{"formula": "Ag2GeS2Se", "sg": "Cmc21", "xc": "PBEsol", "volume per atom [Å³/atom]": 22.7}
{"formula": "Ag2ZnGa", "sg": "Cmmm", "xc": "MACE-MPA-0 (machine-learned potential)", "bulk modulus B [GPa]": 67}
{"formula": "MgFe2SiP", "sg": "I4mm, #107", "case": "lattice fixed to that of CdFe2SiP", "xc": "r2SCAN", "computed band gap Eg [eV]": 0.00}
{"formula": "ZnSnSe", "sg": "P3m1, #156", "xc": "r2SCAN+SOC", "volume per atom [Å³/atom]": 22.5}
{"formula": "PtTiGeSi", "sg": "Pmn2_1, #31", "xc": "r2SCAN", "EPC constant λ": 0.305, "conduction-electron mean free path at 300 K [nm]": 5.067}
{"formula": "Fr2MnCl6", "sg": "Fm-3m, #225", "xc": "PBEsol", "magnetic moment per atom [μ_B/atom]": 0.33}
{"formula": "Zn7Sb", "sg": "P-6m2, #187", "xc": "r2SCAN+SOC", "remark": "doubtful", "N(E) within ~0.2 eV of EF [states/eV per atom]": 0.375}
{"formula": "Y2CdCu", "sg": "P4/mmm, #123", "xc": "PET-MAD-S 1.6 (machine-learned potential)", "volume per atom [Å³/atom]": 23.4}
{"formula": "Na2Li2BaP2", "sg": "R-3m, #166", "xc": "r2SCAN+D3(BJ)-ATM", "lowest optical phonon frequency at Γ (imaginary shown as negative) [cm⁻¹]": 84.45, "mean electronic dielectric constant ε∞": 6.694, "n∞ (orientational average)": 2.587}
{"formula": "YScSn2", "sg": "Amm2, #38", "xc": "r2SCAN+SOC", "volume per atom [Å³/atom]": 25.7}
{"formula": "AgAlO2", "sg": "P3m1, #156", "measured": "AgAlO2 (P63/mmc): volume = 11.09 Å³/atom (diffraction)", "xc": "MACE-MPA-0+D3(BJ) (machine-learned potential)", "volume per atom [Å³/atom]": 11.0}
{"formula": "MnTe", "sg": "F-43m, #216", "measured": "MnTe (zincblende, F-43m): band gap = 3.2 eV (film, metastable, MBE-grown)", "xc": "HSE06", "computed band gap Eg [eV]": 1.68}
{"formula": "YNiHgSn2", "sg": "I-4m2, #119", "xc": "HSE06", "volume per atom [Å³/atom]": 22.3}
{"formula": "Hg2SeTe", "sg": "Pmmn, #59", "xc": "SOGGA11", "remark": "doubtful", "N(E) within ~0.2 eV of EF [states/eV per atom]": 0.433}
{"formula": "MgGeP2O8", "sg": "C2/m, #12", "xc": "LDA", "remark": "doubtful: it includes the strain energy of another functional's geometry", "E_f [eV per atom]": -2.50}
{"formula": "Mg3Y3RhSi2", "sg": "P-62m, #189", "xc": "SCAN", "remark": "doubtful: it includes the strain energy of another functional's geometry", "E_f [eV per atom]": -0.74}